DFT results

[r2SCAN+rVV10] Th3Sn2S3(110) surface (space group #139): work function = 3.3 eV
[r2SCAN meta-GGA] TiW2C3 (space group P-3m1): V/N = 10 Å³/atom
[DFT (PBEsol)] BaAg9 (space group C2/m), (201) surface: surface energy per unit area = 0.6 J m⁻²
[r2SCAN meta-GGA] beta-indium(III) sulfide: bulk modulus B0 = 57 GPa; vs lab value: bulk modulus = 63 GPa (powder, high-pressure X-ray diffraction)
[r2SCAN+rVV10] sulvanite Cu3VS4 (space group P-43m), temperature: 300: r2SCAN Boltzmann-transport lattice thermal conductivity κl along the best-conducting direction at room temperature = 10.84 W m⁻¹ K⁻¹, κL (avg., isotopically pure, 300 K, r2SCAN-BTE) = 10.96 W m⁻¹ K⁻¹, four-phonon contribution to the total scattering rate of heat-carrying phonons at room temperature (BTE, r2SCAN) = 13.0 %, r2SCAN BTE mean free path Λ50 at 50% thermal conductivity accumulation at room temperature = 173.7 nm, lattice thermal conductivity κa at room temperature from r2SCAN BTE calculations = 10.84 W m⁻¹ K⁻¹, BTE-calculated b-direction phonon thermal conductivity κph at room temperature in r2SCAN = 10.84 W m⁻¹ K⁻¹
[r2SCAN+rVV10] Cs3BiTe3(110) surface (space group #198): surface energy per unit area = 0.2 J m⁻²
[r2SCAN meta-GGA] orthorhombic calcium metagermanate perovskite, temperature: 300, grain: 20: r2SCAN Boltzmann-transport lattice thermal conductivity κl along the best-conducting direction at room temperature = 9.56 W m⁻¹ K⁻¹, κL (avg., isotopically pure, 300 K, r2SCAN-BTE) = 9.16 W m⁻¹ K⁻¹, four-phonon contribution to the total scattering rate of heat-carrying phonons at room temperature (BTE, r2SCAN) = 6.3 %, r2SCAN BTE mean free path Λ50 at 50% thermal conductivity accumulation at room temperature = 34.3 nm, lattice thermal conductivity κa at room temperature from r2SCAN BTE calculations = 8.57 W m⁻¹ K⁻¹, BTE-calculated b-direction phonon thermal conductivity κph at room temperature in r2SCAN = 9.01 W m⁻¹ K⁻¹
[r2SCAN meta-GGA] Ba4CaTiNb2O12 (space group #160): V/N = 14 Å³/atom